## Br2 Na1 [#139]
r²SCAN+rVV10 results
ρ: 3.54 g/cm³
energy above the lowest-energy combination of other phases: 112 meV/atom
atomization energy per atom: 2.45 eV atom⁻¹
density of states at the Fermi energy: 0.14 per eV per atom

## As1 Ga1 Si2 [#160]
HSE06 hybrid DFT results
calculated minimum direct band gap: 1.63 eV

## BaZnTiO4 [Cc]
r2SCAN meta-GGA results
ΔEf: -2.8 eV atom⁻¹

## CaLa2Si2Te2 [R-3m]
r2SCAN meta-GGA results
smallest principal value of the phonon-limited resistivity tensor at 300 K: 37.46 uOhm cm
ρ_max/ρ_min over crystal directions: 36.82
ρph(77 K) from Ziman's formula with r2SCAN: 6.86 uOhm cm
phonon-limited temperature coefficient of resistivity α (r2SCAN, 300 K): 0.38 % per K
Drude momentum relaxation time at T = 300 K calculated with r²SCAN: 7.4 fs
unscreened plasma frequency ωp from the r²SCAN functional: 3.45 eV

## Ba1 Co2 Ho1 O6 [#146]
DFT (PBEsol) results
remark: 4f moments left out
total magnetic moment per atom: 0.4 μ_B/atom

## Ra2SrCl6 [I4/mmm]
r²SCAN+rVV10 results
ρ: 4.27 g/cm³
energy above the lowest-energy combination of other phases: 31 meV/atom
atomization energy per atom: 4.39 eV atom⁻¹

## Cl1 O1 Y1 [#166]
r²SCAN+rVV10 results
ΔEf: -3.5 eV atom⁻¹
expt.: Cl1 O1 Y1 (P4/nmm): formation enthalpy = -1005 kJ/mol (powder, 298 K, solution calorimetry in 4 N HCl)

## O4 Sc1 Ta1 [#109]
DFT (PBEsol) results
total magnetic moment per atom: 0.0 μ_B/atom

## B1 K2 Li1 P2 [#71]
r²SCAN+rVV10 results
calculated minimum direct band gap: 1.12 eV

## Cs1 S2 Tm1 [#194]
HSE06 hybrid DFT results
remark: 4f levels left out
calculated band gap: 3.0 eV

## A15 Nb3Ga
r2SCAN meta-GGA results
ρ: 8.42 g/cm³
energy above the lowest-energy combination of other phases: 44 meV/atom
density of states at the Fermi energy: 1.51 per eV per atom

## Ni3Pd3Ge2As [P-62m]
r2SCAN meta-GGA results
r2SCAN square-wire resistivity ρ (w = 8 nm, T = 300 K): 33.9 uOhm cm